Computed values

| compound | space group | system | theory | remark | result | expt. |
|---|---|---|---|---|---|---|
| Rb3Co2ZnF9 | Cm | - | PBE+U | - | largest spin moment on one atom 2.780 μB | - |
| YCo9Si4 | I4/mcm | - | PBE | - | largest spin moment on one atom 0.940 μB | - |
| orthorhombic Ni3As2O8 | - | - | PBE+U | - | largest spin moment on one atom 1.790 μB | - |
| RuFeBr6 | - | 2D slab, -1.6% biaxial strain in its plane | HSE06 | doubtful | largest spin moment on one atom 3.992 μB | - |
| EuIr4B4 | P42/n | - | PBE+U | - | largest spin moment on one atom 6.670 μB | - |
| Cd2MnTe3 | Cm | +1% uniaxial strain along [010] | LDA | - | largest spin moment on one atom 4.559 μB | - |
| MnBr2 | C2/m | +0.8% biaxial strain in the (001) plane | rVV10 | - | largest spin moment on one atom 4.390 μB; energy relative to the unstrained cell 0.708 meV/atom; mean in-plane stress, positive in tension 0.519 GPa | unstrained MnBr2 (CdI2 type, P-3m1): ordered moment = 5 μB (for Mn) |
| Gd2O2Te | I4/mmm | - | PBEsol+SOC | - | largest spin moment on one atom 6.841 μB | - |
| CsMnAsO4 | Pnma | - | PBE+U | - | largest spin moment on one atom 4.580 μB | - |
| 1T-VSe2 | - | - | HSE06 | - | largest spin moment on one atom 1.526 μB | - |
| BiFeO3 | P4mm | - | LDA | not the ground state | largest spin moment on one atom 4.057 μB | BiFeO3 (rhombohedrally distorted perovskite, R3c): ordered moment = 4.11 μB (single crystal, for Fe) |
| MnCo2O4 | I41/amd | - | LDA | - | largest spin moment on one atom 3.300 μB | - |